Computed values

Formula	Symmetry	System	Theory	Result	measured
rhombohedral HfTaCSi	R3m	+2.4% biaxial strain in the (0001) plane	PET-MAD-S 1.6 (machine-learned potential)	average volume per atom 14.9 Å3/atom	-
tetragonal Cu2MnSiTe4	I-42m	at 4 GPa	PBEsol	average volume per atom 24.7 Å3/atom	-
orthorhombic In2GaNAs2	Imm2	+1.6% biaxial strain in the (010) plane	LDA	average volume per atom 21.4 Å3/atom	-
Ba2CuWO6	I4/m	-	PET-OMat-S (machine-learned potential)	average volume per atom 14.1 Å3/atom	volume = 13.37 Å³/atom (diffraction)
orthorhombic InGa3As2Sb2	Cmm2	+1% biaxial strain in the (001) plane	B3LYP	calculated lowest direct band-gap energy E_dir 0.661 eV	-
monoclinic GeBiSbTe4	Cm	-	PBEsol	calculated bandgap energy 0.25 eV	GeBiSbTe4 (trigonal, R-3m): band gap = 0.2 eV
HgPbAsBi	R3m	-	rSCAN	density of states within about 0.2 eV of the Fermi energy 0.459 states/eV per atom; average Fermi velocity 4.399 10⁵ m/s	-
LaAgTa2O7	I-4m2	-	PBEsol	average volume per atom 14.5 Å3/atom	-